wurtzite-kesterite Cu<sub>2</sub>GeO<sub>4</sub>Zn | hybrid DFT (HSE06) | V/N 12.1 Å³ per atom
Ca3Pd2C12 in R-3m | DFT (r2SCAN) | heat of formation -0.18 eV per atom
Sc4PtSb4 in P-43m | DFT (r2SCAN) | mean specific surface energy of the Wulff polyhedron 0.65 J/m² | Wulff area fraction of the main facet family 100 % | Wulff shape flatness 1 | elongation of the Wulff shape 1 | degree of sphericity of the equilibrium crystal habit 0.81 | E<sub>form</sub> (5 nm NP) -0.927 eV per atom
cementite-type triiron boride(011) slab | DFT (r2SCAN) | WF 4.15 eV
MgPb<sub>3</sub>Se<sub>4</sub> in R-3m | hybrid DFT (HSE06) | calculated minimum vertical gap between the valence and conduction bands 0.88 eV | calculated fundamental gap including spin–orbit effects 0.30 eV
O<sub>2</sub>PbZn in P-3m1 | DFT (r2SCAN) | bulk modulus K 25 GPa
Co5BeGa4 in P4/mmm | DFT (r2SCAN) | maximum magnetic moment on an individual atom 0.78 μ_B | volume magnetization μ<sub>0M</sub> 0.00 T | magnitude of the spin polarization at the Fermi level 0.00 %
MnInCr4Se8 in F-43m | DFT (r2SCAN) | heat of formation -0.83 eV per atom
F<sub>8</sub>Ga<sub>3</sub> in I4/mmm, V<sub>Ga</sub> (q = 0), Ga-rich regime | DFT (r2SCAN) | E<sub>f</sub> 5.44 eV
Li<sub>3</sub>NaO<sub>5</sub>W(11-1) slab in P-1 | DFT (r2SCAN) | E<sub>surf</sub> 0.57 J/m²
Zn2InTi2TaO10 in Pbcm, (120) surface | DFT (r2SCAN) | E<sub>surf</sub> 0.91 J/m²
HgO<sub>12</sub>Si<sub>6</sub> in Cmc2<sub>1</sub> | DFT (r2SCAN) | theoretical density 3.05 g/cm^3 | energy above the lowest-energy combination of other phases 23 meV per atom | E<sub>coh</sub> 6.13 eV per atom
LuIn3O6 in P1 | hybrid DFT (HSE06) | calculated minimum vertical gap between the valence and conduction bands 3.23 eV | calculated fundamental gap including spin–orbit effects 3.16 eV
CdGeLi<sub>2</sub>O<sub>4</sub> in Pc | SCAN | V/N 11.8 Å³ per atom; vs measured: CdGeLi2O4 (Pmn21): volume 11.65 Å³/atom (diffraction)
BiF<sub>2</sub>InO<sub>2</sub> in P2<sub>1</sub>/c | hybrid DFT (HSE06) | V/N 13.7 Å³ per atom
Ba2MoO5 in Pna21 | DFT (r2SCAN) | net magnetic moment μ 0.00 μB per atom
IMgSbTe<sub>2</sub> in P321 | rev-vdW-DF2 | theoretical density 5.23 g/cm^3 | energy above the lowest-energy combination of other phases 25 meV per atom
Ca<sub>3</sub>Li<sub>6</sub>MgN<sub>8</sub>P<sub>2</sub> in P1 | DFT (r2SCAN) | shear modulus G 65 GPa | modulus of elasticity in tension 154 GPa
Cu<sub>16</sub>O<sub>24</sub>Sr<sub>7</sub>Zn in P1 | r2SCAN+U | V/N 13.0 Å³ per atom
CuO<sub>5</sub>V<sub>2</sub> in P-1 | hybrid DFT (HSE06) | calculated band gap E<sub>g</sub> 0.98 eV
YNb4Se8 in P63/mmc | r2SCAN+rVV10 | shear modulus G 42 GPa | modulus of elasticity in tension 104 GPa
SO2 in Aea2 | DFT (r2SCAN) | V/N 18.4 Å³ per atom; vs measured: volume 18.45 Å³/atom (143 K, diffraction)
Ag2Ir3Te9 in Cmcm | DFT (r2SCAN) | shear modulus G 17 GPa | modulus of elasticity in tension 48 GPa
CdHg<sub>2</sub>S<sub>4</sub>Zn(102) slab in I-42m | DFT (r2SCAN) | E<sub>surf</sub> 0.36 J/m²